First-principles data

| Formula | Symmetry | experiment | Theory | Energy of formation [eV/atom] |
|---|---|---|---|---|
| NaBa2La5Zn16Al8 | P4/mmm | - | r²SCAN+rVV10 | -0.41 |
| Cu5Sm2Ba4SbO14 | P4/mbm | - | r²SCAN | -2.19 |
| Ru2BaB2 | I4/mmm | - | r²SCAN | -0.36 |
| Pb3K2O4 | P1 | - | r²SCAN | -1.33 |
| ZnFe3Ti2 | P-3m1 | - | r²SCAN | -0.10 |
| Hg7Pd3 | P21/m | - | r²SCAN | -0.15 |
| BeCd3O4 | Pnma | - | r²SCAN | -1.56 |
| Hf8Ge4Si6SbTe | Amm2 | - | r²SCAN | -0.67 |
| Cu6Hf16Y2Ca10BaTe12Se | P4/mmm | - | r²SCAN | -1.04 |
| Ga4Ti7B8 | P-6m2 | - | r²SCAN | -0.85 |
| nickel oxalate | P21/c | formation enthalpy -855.1 kJ/mol (powder) | r²SCAN+U | -1.30 |
| TaHf4N5 | I4/mmm | - | r²SCAN | -1.73 |